{"compound": "C22H8S6", "space_group": "P-1, #2", "system": "pressure: 1 GPa", "method": "LDA", "hole mass (harmonic mean over directions) [m_e]": 2.655}
{"compound": "MgGa3", "space_group": "Pm-3m, #221", "method": "LDA", "density of states within about 0.2 eV of the Fermi level [states/eV per atom]": 0.342}
{"compound": "Te2Se", "space_group": "P63mc", "system": "started as Cmc21", "method": "r2SCAN", "remark": "doubtful: it includes the strain energy of another functional's geometry", "energy of formation [eV per atom]": 0.05}
{"compound": "Cu2MoI6", "space_group": "R-3", "method": "HSE06", "net moment [μB per atom]": 0.22}
{"compound": "BeZnPb2As4", "space_group": "Ama2, #40", "method": "PBEsol", "energy relative to the I-42m order [meV/atom]": 11.04}
{"compound": "C10H22Cl4Se2Sn", "space_group": "C2/c, #15", "method": "MACE-MPA-0+D3(BJ) (machine-learned potential)", "volume [Å³ per atom]": 12.7, "measured": "volume = 11.67 Å³/atom (120 K, diffraction)"}
{"compound": "Sn2TiS6", "space_group": "P-31m, #162", "method": "r²SCAN+rVV10", "computed smallest direct gap [eV]": 0.561}
{"compound": "Cr5Ga2C3", "space_group": "R-3m, #166", "method": "PBEsol", "density of states within about 0.2 eV of the Fermi level [states/eV per atom]": 0.995}